Simulation summary

Sr2FeMoO6 [I4/mmm] by DFT (PBEsol) → average volume per atom 12 Å^3/atom [expt.: volume = 12.28 Å³/atom (diffraction)]
NiPt₉Mg₂ [P4/mmm, no. 123] by PBEsol+SOC → density of states within about 0.4 eV of the Fermi energy 0.979 states/eV per atom
In₄GeO₄ [Cmc2₁, no. 36] by SevenNet-l3i5 (machine-learned potential) → lowest zone-centre optic mode frequency (negative when imaginary) 23.68 1/cm
NaCl-type YC by RPA@r2SCAN → formation energy per atom -0.2 eV atom⁻¹
Fe3CoMn2 [C2/m] by OFR2 (remark: doubtful) → density of states within about 0.2 eV of the Fermi energy 0.950 states/eV per atom, spin polarization P close to the Fermi level 6.23 %, highest spin moment of any atom 2.007 μB
C3HClTe3 [P21/c], at 4 GPa by HSE06+D3(BJ) → average volume per atom 19 Å^3/atom
NdGeSi [Cmcm, no. 63] by MACE-MPA-0 (machine-learned potential) → G_H 40.77 GPa, isotropic Young's modulus in the Voigt–Reuss–Hill (VRH) scheme 102.9 GPa, ν_H 0.261, longitudinal sound velocity v_l (polycrystalline) 4.626 km s⁻¹, polycrystalline transverse sound velocity 2.629 km s⁻¹, Debye characteristic temperature from elastic data 306.1 K
ordered Cd₀.₆Hg₀.₄Se₀.₄Te₀.₆ [Cm, no. 8], biaxial ε_∥ = +1.6%, (001) plane by MACE-MPA-0 (machine-learned potential) → energy relative to the unstrained structure 3.776 meV per atom, average in-plane normal stress (+ tensile, − compressive) 1.083 GPa
CaSiCl₆ [Fm-3m, no. 225] by DFT (r2SCAN) → average volume per atom 30 Å^3/atom
Fe2PtAl3 [P4/mmm], -2% uniaxial strain along [100] by DFT (r2SCAN) → average volume per atom 12 Å^3/atom
TaBa₃Se₆ [C2/m, no. 12] by TM → density of states within about 0.2 eV of the Fermi energy 0.687 states/eV per atom
Ga₂MgO₄ [Pnma, no. 62], shear strain of +1.12% between the [100] and [010] directions by DFT (PBEsol) (remark: doubtful) → direction-averaged hole mass m_h (harmonic mean) 4.763 m₀
ordered YTe₀.₅S₀.₅ [P6₃/mmc, no. 194] by hybrid DFT (HSE06) → formation energy per atom -1.9 eV atom⁻¹
GeBiS [C2/m, no. 12] by vdW-DF-cx → density of states within about 0.2 eV of the Fermi energy 0.176 states/eV per atom
Al₃MoTi₄ [P4/mmm, no. 123] by DFT (r2SCAN) → average volume per atom 16 Å^3/atom
Cd₅TiSc₄ [P4/mmm, no. 123], biaxial ε_∥ = -1%, (110) plane by DFT (PBEsol) → average volume per atom 20 Å^3/atom
TaRbI₆ [R-3m, no. 166] by DFT (LDA) (remark: doubtful: the result may owe much to the strain of another method's geometry) → calculated E_gap 1.0 eV
ordered Y₃Sc₀.₅In₀.₅N₄ [C2/m, no. 12], biaxial ε_∥ = +2%, (001) plane by DFT (PBEsol) → energy relative to the unstrained structure 12.05 meV per atom, average in-plane normal stress (+ tensile, − compressive) 6.963 GPa
PtSrP₆ [C2/m, no. 12] by sX-LDA → electron effective mass m* 0.39 m₀
La4GeAsSe2 [Cmmm] by vdW-DF-cx → density of states within about 0.4 eV of the Fermi energy 0.363 states/eV per atom
MnCa₂O₃ [Immm, no. 71], under uniaxial strain of +1.2% in the [010] direction by hybrid DFT (HSE06) → highest spin moment of any atom 4.559 μB
LiNa₂SbTe₄ [I-4, no. 82] by WC (remark: doubtful: the gap is so narrow that the bands may be inverted) → electron effective mass m* 1.28 m₀
Mn2Ir2Co2GaSi [P-4m2] by DFT (PBEsol) → density of states within about 0.2 eV of the Fermi energy 0.368 states/eV per atom, spin polarization P close to the Fermi level 95.30 %, G_H 87.55 GPa, isotropic Young's modulus in the Voigt–Reuss–Hill (VRH) scheme 234.5 GPa, C11 392.3 GPa, C12 127.7 GPa
double perovskite WCa₃O₆, biaxial ε_∥ = +1%, (100) plane by DFT (r2SCAN) → average volume per atom 13 Å^3/atom [expt.: unstrained WCa3O6 (P21/c): volume = 12.91 Å³/atom (diffraction)]
SrBaTiVO6 [F-43m], on the lattice of SrBaZrVO6 by DFT (PBEsol) → density of states within about 0.2 eV of the Fermi energy 0.337 states/eV per atom, spin polarization P close to the Fermi level 61.74 %, highest spin moment of any atom 0.774 μB
TiSnBa₂O₆ [Fm-3m, no. 225] by MACE-MPA-0 (machine-learned potential) → average volume per atom 14 Å^3/atom
ZrSiO4 [R-3m] by optB86b-vdW → average volume per atom 10 Å^3/atom [expt.: ZrSiO4 (I41/amd): volume = 10.95 Å³/atom (diffraction)]
C5H5NTe3 [P-1], +1.2% biaxial strain in the (001) plane by r2SCAN+D3(BJ) → lattice parameter a 4.519 Å, b lattice parameter 7.294 Å, unit cell dimension c 13.47 Å, theoretical density 3.633 g/cm3, ⟨d_NN⟩ 1.396 Å, shortest bond length from C to its first coordination sphere 1.086 Å
UPtSn [P-62m] by mBEEF → density of states within about 0.2 eV of the Fermi energy 0.813 states/eV per atom, spin polarization P close to the Fermi level 53.19 %, highest spin moment of any atom 2.616 μB
T′-CuLa₂O₄ [I4/mmm, no. 139] by SevenNet-l3i5 (machine-learned potential) → formation energy per atom -2.6 eV atom⁻¹
MoSn₂S₂Se₄ [P3m1, no. 156] by rev-vdW-DF2 → average volume per atom 23 Å^3/atom
PtZrS₄ [P2/m, no. 10] by rev-vdW-DF2 → direction-averaged hole mass m_h (harmonic mean) 0.569 m₀